DFT results

We ran rev-vdW-DF2 on a freestanding sheet of GeSe and found that its CBM depth below vacuum is 3.5 eV. When ZnHgO2 (Cmmm, #65) (on the lattice of CdZnO2) is calculated with r²SCAN, the mean NN distance is 2.009 Å and the mean Hg-site bond distance (CN = 4) is 2.236 Å. When Ni3Pt2Fe5 (P4/mmm, #123) is calculated with PET-OMat-S (machine-learned potential), the atomic volume is 12 Å³ per atom. We ran GGA-PBE on a freestanding sheet of GeS (+1.5% uniaxial strain along a shortest lattice vector) (remark: without LO-TO splitting) and found that its maximum zone-center phonon frequency (no LO-TO splitting) is 331 cm-1. When a freestanding sheet of SnHfSe2Te2 is calculated with GGA-PBEsol, the electronic density of states near the Fermi level (within about 0.2 eV) is 0.255 states/eV per atom. We ran GGA-PBE on InCuO2 (P4mm, #99) (at 4 GPa) and found that its volumetric change is -8.675 %. We ran PBE0@PBE on Nb2ZnCdS7 (C2, #5) (-0.75% biaxial strain in the (001) plane) and found that its calculated band gap is 2.3 eV. When InGaN2 (P3m1) (+2.4% shear strain between [0001] and [1-100]) is calculated with GGA-PBEsol (remark: doubtful: the gap is so narrow that the bands may be inverted), the electron band mass is 0.05 m_0. When zinc-blende SiC is calculated with Vashishta (force field), the total energy with respect to the R3m structure is -7.24 meV/atom. When Au6Na3K3As4 (Cm, #8) is calculated with mBJ, the orientationally averaged effective hole mass (harmonic average) is 0.304 m_0. When Ag3Sb (Pm-3m, #221) is calculated with LDA (remark: doubtful), the electronic density of states near the Fermi level (within about 0.2 eV) is 0.295 states/eV per atom and the Fermi-surface average of vF is 10.40 10⁵ m/s. When HfPbO2S (P4/mmm, #123) is calculated with PET-OMat-S (machine-learned potential) (remark: without LO-TO splitting), the maximum zone-center phonon frequency (no LO-TO splitting) is 465 cm-1. When Al9NiTaTi (Fmm2, #42) is calculated with GGA-PBEsol (remark: doubtful: it includes the strain energy of another functional's geometry), the ΔHf is -0.3 eV per atom. When beta′-RuNb is calculated with PW91, the atomic volume is 16 Å³ per atom. In the lab, it shows a volume of 15.88 Å³/atom (diffraction). When β-NaS (+1% biaxial strain in the (0001) plane) is calculated with GGA-PBE, the atomic volume is 23 Å³ per atom. As measured, unstrained NaS (R-3m) has a volume of 26.23 Å³/atom (diffraction). We ran GGA-PBEsol on Pd3AgCoIn (P3m1) and found that its mass density is 10.92 g/cc, its mean NN distance is 2.646 Å, its lattice constant a is 4.404 Å, its c lattice constant is 5.441 Å and its mean Co-site bond distance (CN = 14) is 2.877 Å.